When Cd3BeS2Te2 in Pm (+0.75% biaxial strain in the (001) plane) is calculated with LC-ωPBE, the computed minimum direct band gap is 6.107 eV.

When SnSi5N8 in Pm (+4.5% shear strain between [010] and [001]) is calculated with GFN1-xTB (tight binding), the computed minimum direct band gap is 1.759 eV.

When C6H5NO3 in P21/m (at 4 GPa) is calculated with HSE06+D3, the computed minimum direct band gap is 3.828 eV and the harmonic mean of the directional hole effective masses is 1.451 m₀.

When cadmium ferrite in Imma (in the MgFe₂O₄ lattice) is calculated with hybrid DFT (HSE06), the computed minimum direct band gap is 2.407 eV, the Hill shear modulus is 60.29 GPa, the Young's modulus E in the Hill approximation is 168.6 GPa, the highest spin magnetic moment among all atomic sites is 4.050 Bohr magnetons, the Poisson's ratio (Hill) is 0.398 and the longitudinal wave velocity of the polycrystalline aggregate is 7.378 km s⁻¹. When CdFe2O4 (alloy, Fd-3m) is measured, the smallest direct gap is 2.1 eV (film, 130 nm, optical absorption).